First-principles data

Compound  Symmetry  Method  Result  experiment
natroxalate (Na₂C₂O₄)  -  DFT (r2SCAN)  highest vibration at Γ, without the longitudinal shift 1657 cm⁻¹; strongest Raman line between 120 and 400 cm⁻¹ 125 cm⁻¹; scattering efficiency of the strongest Raman line between 120 and 400 cm⁻¹ 23.5 10⁻⁹ per cm and steradian; scattering efficiency of all the Raman lines between 120 and 400 cm⁻¹, longitudinal ones aside 66.5 10⁻⁹ per cm and steradian; share of the strongest Raman line between 120 and 400 cm⁻¹ in the spectrum's area 13 %  highest zone-centre phonon 1643 cm⁻¹ (Raman microprobe)
monoclinic XeIBr  P2₁/c, No. 14  DFT (r2SCAN)  density 3.58 g/cm³; energy above competing phases 10 meV/atom; cohesive energy 0.92 eV/atom  -